Sc3IrO6 (R-3, no. 148), neutral iridium monovacancy (site 2 of 2), 40-atom supercell | DFT (PBEsol) | max. atomic spin moment m_s 0.544 μ_B
In2AlPSb2 (I-4m2, no. 119), silicon replacing aluminum, site fraction 1/5 | DFT (r2SCAN) | unit-cell parameter a 4.386 angstrom | c lattice constant 18.76 angstrom | doped-site bond distance d_avg, averaged over the 4 nearest neighbours 2.625 angstrom | relative change in mean atomic volume 0.557 %
ordered PbSe0.5Te0.5 (P2/m, no. 10), iodine replacing selenium (site 2 of 2), site fraction 1/6 | hybrid DFT (HSE06) (remark: doubtful: the cells may differ in a second way, such as a distortion that only some of them made, so their differences needn't come from the stated change) | computed maximum bandgap in the neighbourhood of the Fermi energy 0.818 eV [experiment: undoped PbSe0.5Te0.5 (alloy, Fm-3m): band gap = 0.3 eV (300 K, optical gap)]
Au5In2Sb2 (P-3m1, no. 164), (11-20) surface, slab thickness = 8.2 Å | r²SCAN+rVV10 (remark: doubtful: it includes the strain energy of another functional's geometry) | surface energy per unit area 0.76 J/m2
ordered Si0.5Sn0.5 (Fmmm, no. 69) | optB86b-vdW | near-Fermi-level density of states (DOS, window half-width ≈ 0.4 eV) 0.146 states/eV per atom
Sr2Zn2As3 (C2/m, no. 12), gallium replacing zinc (site 1 of 2), site fraction 1/12 | SG4 | computed energy of the lowest unoccupied state relative to the highest occupied state 0.000 eV
TiPt3SSe7 (Cm, no. 8), neutral selenium monovacancy (site 3 of 7), 24-atom supercell | rVV10 (remark: doubtful: it relaxed to a cell whose proportions differ from the given one's by over 8%) | near-Fermi-level density of states (DOS, window half-width ≈ 0.4 eV) 0.408 states/eV per atom
ordered Si1.5Ge0.5C (P-4m2, no. 115) | DFT-LDA | near-Fermi-level density of states (DOS, window half-width ≈ 0.4 eV) 0.164 states/eV per atom
TlInSe, (100) film, thickness t ≈ 11 Å (ordered-cell indices), Cs substitution at the outermost Tl sites | DFT-LDA | E_vac − E_VBM 2.36 eV
Sb4Te3 (R-3m) | hybrid DFT (HSE06) | computed energy of the lowest unoccupied state relative to the highest occupied state 0.064 eV
TaNb2C3 (C2/m, no. 12), neutral niobium monovacancy (site 1 of 3), 36-atom supercell, elemental reference states | PET-OMat-S (machine-learned potential) | defect formation energy 3.73 eV
Nb2W3Mo4 (P-3m1), (11-20) surface, 8.9 Å film | hybrid DFT (HSE06) (remark: doubtful: it includes the strain energy of another functional's geometry) | surface energy per unit area 3.30 J/m2
yttrium indate (YInO3) (P63cm, no. 185) | r²SCAN+rVV10 | ΔH_f -2.92 eV per atom
Sc2InSe (R-3m, no. 166) | mBEEF (remark: doubtful: it includes the strain energy of another functional's geometry) | ΔH_f -1.06 eV per atom
Ba2MgAl7 (P-4m2, no. 115), neutral aluminum monovacancy (site 1 of 5), 30-atom supercell | HSEsol+SOC | near-Fermi-level density of states (DOS, window half-width ≈ 0.4 eV) 0.332 states/eV per atom
delafossite CuInO2 (R-3m) | hybrid DFT (HSE06) | computed E_g 1.70 eV